Calculated properties

MACE-MPA-0 (machine-learned potential) predicts that BaPd2P2 (P4/mmm) has a formation energy per atom of -0.81 eV atom⁻¹.
DFT-PBE gives ordered Ge0.75Si0.25 (P3m1) (uniaxially strained by -0.5% along [0001]) a lowest optical-branch frequency at the BZ center (negative for an imaginary mode) of 59.61 cm-1.
PET-MAD-S 1.6+D3(BJ) (machine-learned potential) gives PbSnP2 (R3m) (+3% biaxial strain in the (0001) plane) a lowest optical-branch frequency at the BZ center (negative for an imaginary mode) of 37.91 cm-1.
DFT-PBEsol predicts that Fe6CoPd (Amm2) (+2.25% shear deformation between [100] and [010]) has an average nearest-neighbour interatomic distance of 2.427 Å, a smallest first-neighbour distance of palladium of 2.477 Å and a maximum first-shell bond length around palladium of 2.885 Å.
DFT-PBE gives Ba2MgF6 (P-3m1) an average volume per atom of 17.3 A^3/atom.
DFT-PBE gives NbZrO4 (P-4m2) an average volume per atom of 11.2 A^3/atom.
Experimentally, Na (P63/mmc) has a volume of 37.81 Å³/atom (5 K, diffraction). MACE-MPA-0 (machine-learned potential) gives Na (P63/mmc) an average volume per atom of 36.5 A^3/atom.
DFT-PBEsol gives VZrTiN3 (P3m1) a DOS within ~0.2 eV of E_F of 0.503 states/eV per atom.
DFT-PBEsol predicts that O3-sodium chromite (R-3m) (uniaxially strained by -3% along [1-100]) (remark: not the ground state) has a mean transverse normal strain of 0.741 %.
DFT-PBE gives CaHfNi2C2 (P-4m2) (-3% biaxial strain in the (001) plane, other dimensions held) a DOS within ~0.2 eV of E_F of 0.421 states/eV per atom, a total energy per atom referenced to zero strain of 35.44 meV per atom and a mean in-plane stress (negative in compression) of -13.77 GPa.
DFT-PBE gives a nanosheet of CuZnAsBr a DOS within ~0.2 eV of E_F of 0.240 states/eV per atom.
DFT-PBEsol gives RuSi (Pm-3m) (on the lattice of CoSi) a DOS within ~0.2 eV of E_F of 0.110 states/eV per atom.